First-principles data

Mg2ZnO3 (P-3m1) by LDA -> hole mass (harmonic mean over directions) 1.074 m_e
HfB (Fm-3m), on the lattice of HfC by GGA-PBEsol (remark: without LO-TO splitting) -> highest zone-center phonon frequency 560 cm⁻¹
ThCr2Si2-type Ni2LaAs2 by PET-OMat-S (machine-learned potential) -> volume 17.4 Å³ per atom
HgZnRb4Cl8 (Pm, #6) by vdW-DF-cx -> formation energy -1.85 eV per atom
Li7TaO6 (R3), +1.5% biaxial strain in the (0001) plane by GGA-PBEsol (remark: doubtful: the differences between the cells may be largely numerical noise or rounding) -> hole mass (harmonic mean over directions) 1.166 m_e
NbSiC2 (P63mc, #186), at 12 GPa by r²SCAN -> volume 11.7 Å³ per atom
WPF (P-6m2, #187) by PBE+D3(BJ) -> density 8.784 g/cm³, mean distance to the nearest neighbour 2.412 Å, lattice constant a 2.817 Å, lattice constant c 12.86 Å, mean distance from the F site to its 3 nearest neighbours 2.300 Å
Cu2NiTe3 (P-6m2) by r²SCAN -> largest spin moment on one atom 0.542 μB
4H-SiC (P63mc), started as P63mc (form 1) by GGA-PBEsol -> lowest optical phonon at the zone centre (negative if imaginary) 188.6 cm⁻¹, mean electronic relative permittivity 7.209, long-wavelength refractive index (mean over directions) 2.685, birefringence (extraordinary less ordinary index) 0.059 [experimental value: electronic permittivity 6.56 (4-layer polytype, in the basal plane, long-wavelength limit of Cauchy fit to measured indices), refractive index 2.7 (4H); SiC (4-layer polytype, P63mc): size of the birefringence 0.0543 (doped, at 584 nm, interference fringes in a prism)]
TaSn2Se6 (P-3m1), +2% biaxial strain in the (0001) plane by PBE+D3(BJ) -> volume 24.7 Å³ per atom
Sn4Cu9Ag3 (Pm, #6), +3% uniaxial strain along [001] by GGA-PBE -> volume 16.0 Å³ per atom
Ga4TeSe3 (P3m1), +0.75% uniaxial strain along [1-100] by PET-OMAD-S+D3(BJ) (machine-learned potential) -> energy relative to the unstrained cell 0.322 meV/atom, uniaxial stress, positive in tension 0.572 GPa
Cd3Au (Pm-3m, #221), +1.6% biaxial strain in the (001) plane, other dimensions held by LDA -> density of states within about 0.2 eV of the Fermi level 0.311 states/eV per atom
HfSn2N4 (Pm) by GGA-PBE -> mean electron effective mass 0.23 electron masses
ordered In0.5Ga0.5N (P3m1, #156), +2.4% biaxial strain in the (0001) plane by GGA-PBEsol -> lattice constant a 3.435 Å, lattice constant c 10.84 Å, density 6.374 g/cm³, mean distance to the nearest neighbour 2.024 Å, shortest distance from Ga to its first shell of neighbours 1.932 Å, longest distance from Ga to its first shell of neighbours 2.059 Å
Pb2ScTe3F (I4mm), at 3 GPa by HSE -> theoretical band gap 0.97 eV
TaNbN2 (P-6m2) by GGA-PBEsol -> lowest optical phonon at the zone centre (negative if imaginary) 150.3 cm⁻¹
hcp zinc, +2.25% biaxial strain in the (11-20) plane by LDA -> density of states within about 0.2 eV of the Fermi level 0.195 states/eV per atom, mean Fermi velocity 13.81 10⁵ m/s, mean in-plane stress, positive in tension 4.315 GPa
VRuO4 (Cmmm, #65) by SevenNet-l3i5 (machine-learned potential) -> volume 10.7 Å³ per atom
Ni3Cu3Sn2 (Amm2), -1.2% biaxial strain in the (100) plane by GGA-PBE -> density of states within about 0.2 eV of the Fermi level 0.547 states/eV per atom, energy relative to the unstrained cell 2.833 meV/atom, mean in-plane stress, positive in tension -2.634 GPa
Pb4SnSe5 (I4/mmm), -0.8% uniaxial strain along [001] by GGA-PBE (remark: doubtful: the gap is so narrow that the bands may be crossed or inverted) -> theoretical band gap 0.12 eV
Pb3S2Se (P-3m1, #164) by LAK -> theoretical smallest direct gap 1.056 eV
VMgSrO4 (I4mm, #107) by r²SCAN -> theoretical band gap 0.00 eV
TiWHf2O8 (C2/m, #12), +1.6% biaxial strain in the (010) plane, other dimensions held by LDA (remark: doubtful) -> density of states within about 0.4 eV of the Fermi level 0.539 states/eV per atom